Ca5Se4Te (space group I4/m) | QSGW | calculated smallest valence-to-conduction band gap at the same k-point 4.441 eV
SnPb4S3Se2 (space group I4/mmm) | PBE0 | calculated smallest valence-to-conduction band gap at the same k-point 0.829 eV
ordered In0.6Al0.4Sb0.6As0.4 (space group Cm), -2% biaxial strain in the (001) plane | HSE06 | calculated smallest valence-to-conduction band gap at the same k-point 0.859 eV | strain-induced change in total energy 7.547 meV per atom | mean in-plane stress σ∥ (positive = tensile) -2.018 GPa
In6GaP7 (space group R3) | GW (G0W0@r2SCAN) | calculated smallest valence-to-conduction band gap at the same k-point 1.478 eV
C3H2F6O4S2 (space group P21), at 4 GPa | sX-LDA | calculated smallest valence-to-conduction band gap at the same k-point 6.973 eV
PICl6 (space group P-42_1m), at 2 GPa | rev-vdW-DF2 | calculated smallest valence-to-conduction band gap at the same k-point 2.213 eV
SbF3 (space group Ama2) | evGW0@PBEsol | calculated smallest valence-to-conduction band gap at the same k-point 7.667 eV | median of the energy distribution of optical transitions 10.86 eV
PbMg5Se4Te2 (space group P3m1) | B3LYP | calculated smallest valence-to-conduction band gap at the same k-point 2.649 eV
magnesium titanate (space group Cmcm) | HSE06 | calculated smallest valence-to-conduction band gap at the same k-point 3.701 eV; vs lab value: MgTiO3 (geikielite, R-3): band gap 3.7 eV
hafnium disulfide (space group Pnma) | r2SCAN | calculated smallest valence-to-conduction band gap at the same k-point 0.924 eV
Sr3MoO6 (space group C2/m), -2.25% uniaxial strain along [010] | B3LYP | calculated smallest valence-to-conduction band gap at the same k-point 4.267 eV
indium(I) bromide (space group Fm-3m) | HSE06 | calculated smallest valence-to-conduction band gap at the same k-point 1.933 eV; vs lab value: InBr (Cmcm): smallest direct gap 2.33 eV (2 K, polarised reflection)